Computed values

| Formula | Space group | System | Functional | Remark | Result | experimental value |
|---|---|---|---|---|---|---|
| full-Heusler Co2FeGe | - | - | GGA-PBE | - | net magnetic moment μ 1.38 μB/atom | saturation moment per atom 1.435 μB (full-Heusler) |
| monoclinic SnSiGe2 | Cm | Cm order with 61% unlike pairs | GGA-PBE | - | volume per atom 25.6 Å3/atom | - |
| V6As5P | P-62m | at 6 GPa | GGA-PBE | - | density of states within about 0.4 eV of the Fermi energy 0.638 states/eV per atom | - |
| B2 NiGa | Pm-3m | - | GGA-PBE | - | stiffness matrix element C44 79.67 GPa; isotropic Poisson ratio (VRH) 0.375 | - |
| tetragonal ZrHfSr2O6 | P4/mcc | - | GGA-PBE | - | theoretical energy gap 3.87 eV | - |
| lead(II) oxide | - | isolated sheet, on the lattice of SnO | r²SCAN | doubtful: two programs disagree under PBEsol | ionization potential (IP) 5.25 eV | - |
| monoclinic Ge2Sb2Se2Te3 | Cm | +1.5% uniaxial strain along [100], other dimensions held | GGA-PBEsol | - | E_strain 1.225 meV atom⁻¹; σ_uniaxial (tensile > 0) 0.951 GPa | - |
| orthorhombic WVSi4 | Cmmm | - | r²SCAN+rVV10 | doubtful: it includes the strain energy of another functional's geometry | E_f -0.38 eV per atom | - |
| WP | I41md | - | GGA-PBEsol | - | Debye temperature from elastic constants 431.9 K | WP (Pnma): Debye temperature 472 K (single crystal, calorimetric, low-temperature specific heat) |
| ferroelectric lithium niobate | - | - | GGA-PBEsol | - | static relative permittivity 38.3 | static permittivity 28 (single crystal, along polar axis) |
| monoclinic Co5Ru | C2/m | -3% biaxial strain in the (100) plane | PET-OMat-S (machine-learned potential) | - | volume per atom 10.8 Å3/atom | - |
| FeNi5 | P-3m1 | at 2 GPa | WC | - | net magnetic moment μ 0.96 μB/atom | - |
| H2YGaO4 | Pm | -2% biaxial strain in the (001) plane | GGA-PBE | - | average electron effective mass 0.40 m0 | - |
| orthorhombic MoWN2 | Pmm2 | - | MACE-MPA-0 (machine-learned potential) | - | GH 210.2 GPa; VRH Young's modulus 543.7 GPa | - |
| CdI2-type magnesium iodide | - | -0.8% biaxial strain in the (0001) plane | r²SCAN+D3(BJ) | without LO-TO splitting | maximum zone-center phonon frequency (no LO-TO splitting) 270 1/cm | - |
| cubic BiAlSr2O6 | Fm-3m | - | rSCAN | - | theoretical energy gap 0.75 eV | - |
| WSSe | Cm | +1.5% uniaxial strain along [010] | PBE+D3(BJ) | - | volume per atom 18.9 Å3/atom | - |
| tetragonal AlInP2 | P-4m2 | -3% uniaxial strain along [001] | GGA-PBEsol | - | lowest optical phonon frequency at Γ (imaginary shown as negative) 95.02 1/cm | - |
| monoclinic SnMo2HfS8 | C2/m | - | PET-OMAD-S (machine-learned potential) | - | volume per atom 20.4 Å3/atom | - |
| KTaO3 | Cmcm | - | MACE-MPA-0 (machine-learned potential) | doubtful | ΔE (vs. Pnma phase) -53.49 meV atom⁻¹ | - |
| half-Heusler NiTiSi | - | -3.6% biaxial strain in the (110) plane | PET-MAD-S 1.6 (machine-learned potential) | - | lowest optical phonon frequency at Γ (imaginary shown as negative) 324.1 1/cm | - |
| trigonal Bi3Sn2Ag3Au7 | P3m1 | at 4.5 GPa | TPSS | - | density of states within about 0.4 eV of the Fermi energy 0.341 states/eV per atom | - |
| orthorhombic Sn5Ge11 | Pmm2 | +1.5% biaxial strain in the (010) plane | GGA-PBEsol | - | volume per atom 26.9 Å3/atom | - |
| tetragonal Ti3La2Na2O10 | I4/mmm | - | B3LYP | - | theoretical direct band gap 4.101 eV | band gap 3.5 eV (powder) |